First-principles data

| Compound | Space group | System | Theory | Remark | Magnetic moment per atom [μB per atom] | experiment |
|---|---|---|---|---|---|---|
| Ba2PtNiO6 | Fm-3m | - | mBEEF | - | 0.4 | - |
| Fe4Pt3Pd2 intermetallic | C2/m, no. 12 | - | r2SCAN | - | 1.6 | - |
| PtCo4Ni3 | Pmm2 | - | PBEsol | - | 1.1 | - |
| H4CrO2Cl2 | C2/m, no. 12 | spins up-up-down | HSE06 | - | 0.1 | - |
| Ba3Gd2Se6 (barium gadolinium selenide) | I4/mmm, no. 139 | - | PBEsol | - | 1.3 | - |
| FeRu2 | P21/m | - | PBEsol | - | 0.0 | - |
| LiFeC2O6 | R-3, no. 148 | - | vdW-DF-C09 | not the ground state | 0.5 | - |
| AlMnPd6 intermetallic | P4/mmm, no. 123 | - | OFR2 | - | 0.5 | - |
| CaMgCo2Si2 (calcium magnesium cobalt silicide) | P-3m1, no. 164 | at 3 GPa | r2SCAN | - | 0.2 | - |
| GdBi2O4Cl | P4/mmm | -3% biaxial strain in the (001) plane | AM05+U | - | 0.9 | - |
| Li2CrBr4 (lithium chromium bromide) | C2/m, no. 12 | -0.8% biaxial strain in the (010) plane | HSE06 | - | 0.0 | - |
| Cr2GaN (chromium gallium nitride) | R3m, no. 160 | spins ferromagnetic | SOGGA | - | 0.1 | - |
| Sc4FeCo | P4/mmm | - | PBEsol | - | 0.1 | - |
| Pt3Mn4 intermetallic | R3, no. 146 | at 10 GPa | HSE12s | not the ground state | 2.6 | - |
| ZrMnGe (zirconium manganese germanide) | P-62m, no. 189 | spins parallel | MS-PBEl | - | 0.9 | - |
| MnFe7 | Im-3m | - | HSE06 | - | 3.0 | - |
| FeCoPtAu5 intermetallic | Pmm2, no. 25 | - | TM | - | 0.6 | - |
| Ni2SSe | P-4m2 | on the lattice of Pt2SSe | HSE12s | doubtful | 0.0 | - |
| O'3-NaNiO2 | - | +1.5% biaxial strain in the (001) plane, other dimensions held | LDA+U | - | 0.2 | - |
| ZnCo2CrO6 (zinc cobalt chromium oxide) | R3, no. 146 | on the lattice of ZnMn2CrO6 | PBEsol | - | 0.2 | - |
| Cr3GaTiSe8 (chromium gallium titanium selenide) | R3m, no. 160 | spins up-up-down | MGGAC | - | 0.2 | - |
| HfMnAu6 intermetallic | C2/m, no. 12 | +3.6% uniaxial strain along [010], other dimensions held | HISS | - | 0.6 | - |
| UCuSb2 | P4/nmm | - | HISS | - | 0.6 | - |
| cubic perovskite BaNiO3 | Pm-3m, no. 221 | on the lattice of SrNiO3 | HSE12s | doubtful | 0.0 | - |
| Y2TiNiSi2 | P-4m2 | - | WC | - | 0.1 | - |
| CdI2-type FeBr2 | P-3m1 | spins up-up-down | LDA | - | 0.4 | FeBr2 (P-3m1): saturation moment per atom = 1.416 μB (in a saturating field, 4.2 K, magnetization above the metamagnetic transition at 3.15 T) |
| FePbTeO6 | P-31m, no. 162 | - | r2SCAN | doubtful | 0.2 | - |
| TaVW6S12Se4 | Imm2, no. 44 | - | HSE06+D3(BJ) | - | 0.1 | - |
| Y2Mn3CoPb4 intermetallic | P-4m2, no. 115 | - | TM | not the ground state; doubtful | 0.5 | - |
| L12-ordered CoPt3 | - | - | BEEF-vdW | - | 0.8 | saturation moment per atom = 0.7 μB |
| Na2MnF6 (sodium manganese fluoride) | C2/m, no. 12 | on the lattice of Ag2MnF6 | vdW-DF-C09 | - | 0.3 | - |
| FeCo3Pd intermetallic | P-1, no. 2 | +1.5% uniaxial strain along [010], other dimensions held | PBEsol | - | 1.6 | - |